DFT results

Experimentally, bulk CdI2 (phase not stated) has a band gap of 3.48 eV.
Q: What does LDA give for a sheet of CdI2 (P-3m1) (1 layer)?
A: The calculated bandgap energy is 2.40 eV.

Task: estimate the HISS result for Fe$_2$Co$_3$PdPt (Cm, monoclinic).
Answer: calculated bandgap energy 0.00 eV

Q: What does r2SCAN give for the (110) surface of CdGeN2 (I-42d) (6.9 Å film)?
A: The calculated bandgap energy is 1.20 eV.

Experimentally, bulk TiO2 (anatase, I41/amd) has a band gap of 3.2 eV.
Task: estimate the PBEsol result for the (110) surface of anatase TiO2 (I41/amd) (5.3 Å film).
Answer: calculated bandgap energy 2.89 eV

Q: What does HSE12s give for a (110)-oriented Ag$_2$BiSbSe$_4$ surface (Imma, orthorhombic) (8.6 Å thick film)?
A: The calculated bandgap energy is 0.75 eV.

As measured, Ca2Sn (Pnma) has a band gap of 0.9 eV (298 K).
Q: What does PBEsol give for cubic Ca2Sn (Fm-3m)?
A: The calculated bandgap energy is 0.61 eV.

Task: estimate the HSE06 result for PdNi$_3$ (C2/m, monoclinic).
Answer: calculated bandgap energy 0.00 eV

In the lab, bulk ScNi2B2C (I4/mmm) shows a band gap of 0 eV (a metal, no gap).
Q: What does HSE06 give for the (100) surface of ScNi2B2C (I4/mmm) (10.0 Å film)?
A: The calculated bandgap energy is 0.00 eV.

Task: estimate the r2SCAN+SOC result for a (010)-oriented LaN$_2$ surface (C2/c, monoclinic) (8.2 Å thick film).
Answer: calculated bandgap energy 0.00 eV

Task: estimate the HSE06 result for Hf$_2$CuZn$_6$ (P-3m1, trigonal).
Answer: calculated bandgap energy 0.00 eV

Task: estimate the r2SCAN result for a (010)-oriented Cd$_2$HgTe$_3$ surface (Pmn2$_1$, orthorhombic) (13.8 Å thick film).
Answer: calculated bandgap energy 1.40 eV

Q: What does HSE06 give for a (110)-oriented TaCu$_2$Al surface (P4/mmm, tetragonal) (8.1 Å thick film)?
A: The calculated bandgap energy is 0.00 eV.

Q: What does LDA give for a film with its surfaces parallel to the (110) planes of CoPtCuAl$_5$ (approximately 8 Å thick)?
A: The calculated bandgap energy is 0.00 eV.

Q: What does HISS give for the (101) surface of TlInF3 (I4/mmm) (12.7 Å film)?
A: The calculated bandgap energy is 0.00 eV.

Q: What does HSE06 give for a film with its surfaces parallel to the (100) planes of Ba$_2$Cu$_2$O$_3$ (slab thickness of about 13 Å, indexed in the ordered cell, Ba atoms nearest the surface replaced with Sr)?
A: The calculated bandgap energy is 3.17 eV.

Q: What does PBEsol give for Ti$_4$Au$_4$AlTl$_3$ (P-43m, cubic)?
A: The calculated bandgap energy is 0.42 eV.

Task: estimate the HSE03 result for a (001)-oriented Sc$_2$CrC$_2$ surface (C2/m, monoclinic) (22.0 Å thick film).
Answer: calculated bandgap energy 0.00 eV

In experiments on PbI2 (P63mc), the band gap is 2.54 eV (nanostructure, 6 nm, 4 K, band-edge exciton photoluminescence peak wavelength).
Task: estimate the LDA result for 4H-PbI2 (P63mc).
Answer: calculated bandgap energy 2.08 eV

Task: estimate the LDA result for a (11-20)-oriented PbMn$_2$Cl$_6$ surface (P-31m, trigonal) (9.7 Å thick film).
Answer: calculated bandgap energy 1.81 eV

Task: estimate the SCAN0 result for ordered Sn$_{0.5}$Ge$_{0.5}$Te$_{0.25}$Se$_{0.75}$ (Cm, monoclinic).
Answer: calculated bandgap energy 1.16 eV

Q: What does HSE06 give for a (001)-oriented Cs$_2$HgF$_4$ surface (I4/mmm, tetragonal) (14.2 Å thick film)?
A: The calculated bandgap energy is 3.93 eV.

Task: estimate the r2SCAN result for NbPtPd$_4$ (Cmmm, orthorhombic).
Answer: calculated bandgap energy 0.00 eV

Task: estimate the HSE06 result for Sr$_3$Zr$_2$PbO$_9$ (P-3m1, trigonal).
Answer: calculated bandgap energy 5.00 eV

Task: estimate the GW (G₀W₀@r2SCAN) result for AgLiCdSiSe$_3$S (P1, triclinic).
Answer: calculated bandgap energy 2.38 eV